Compound & Symmetry & Case & Method & Remark & Result & experiment \\
\hline
Co2Sb3 & R-3c, #167 & (10-11) slab, 10.5 Å slab & GGA-PBEsol & - & surface formation energy 1.31 J/m² & - \\
ZnCd2Hg4STe6 & Cm, #8 & - & HSE & - & computed E_gap 0.61 eV & - \\
ScAuSi & P-6m2 & (11-20) surface, 4.2 Å film & GGA-PBEsol & - & surface formation energy 1.63 J/m² & - \\
TaNb7 & I4/mmm, #139 & (100) slab, 11.6 Å slab & GGA-PBEsol & - & D(E) averaged from about 0.2 eV below to about 0.2 eV above EF 1.402 states/eV per atom & - \\
PdAuAg & C2, #5 & - & HSE & - & computed E_gap 0.00 eV & - \\
Cd2Zn4STe5 & Cm, #8 & - & MS0 & - & computed E_gap 1.07 eV & - \\
BaO6Cl2 & Fdd2, #43 & N substituting for O (NO) (site 2 of 3), substitution level 1/24 & r²SCAN & - & substitution energy 4.37 eV & - \\
Ta3Al2C & P4132, #213 & Ti substituting for Ta (TiTa), substitution level 1/12 & r²SCAN & - & lattice parameter a 7.054 angstrom; average of the 2 shortest interatomic distances from the doping site 2.174 angstrom; relative change in volume per atom -0.371 % & - \\
Te2As2S & R-3m, #166 & free-standing 2D crystal, 1 layer thick & rVV10 & - & ΔHf -0.01 eV/atom & - \\
Sc3Pd2Cu & P4/mmm, #123 & (110) slab, 6.9 Å slab & HSE & - & electron work function 3.48 eV & - \\
Ti3MoC3N & R3m & - & HSE12s & - & computed E_gap 0.00 eV & - \\
chalcopyrite MgSiAs2 & - & Ca substituting for Mg (CaMg), substitution level 1/16 & sX-LDA & - & computed width of the largest electronic gap close to EF 1.516 eV; computed gap between the highest occupied and lowest unoccupied levels 1.516 eV & undoped MgSiAs2 (I-42d): optical gap = 1.83 eV (at an unstated temperature) \\
CoNi4 & I4/m, #87 & (001) slab, 3.5 Å slab & HSE & doubtful: the cells may be in different spin or electronic states, so their differences needn't come from the stated change & D(E) averaged from about 0.2 eV below to about 0.2 eV above EF 0.198 states/eV per atom; spin polarisation near the Fermi level 27.53 %; largest atomic spin magnetic moment 1.911 μ_B & - \\
Rh2NiInB & P4/mmm, #123 & - & LDA & - & D(E) averaged from about 0.4 eV below to about 0.4 eV above EF 0.402 states/eV per atom & - \\
Mg2Hf2Pt3 & R-3m, #166 & (10-11) slab, 3.9 Å slab & r²SCAN & - & mean NN distance 2.531 angstrom; slab thickness between the outermost nuclei 2.645 angstrom; shortest interatomic distance d_min 2.475 angstrom & - \\
AgPd5InSb & I4mm, #107 & - & GGA-PBEsol & doubtful: the cell and its end members may not have kept one structure & ΔH_mix relative to Ag6InSb (I4/mmm) and Pd6InSb (I4/mmm) -47.50 meV atom⁻¹ & - \\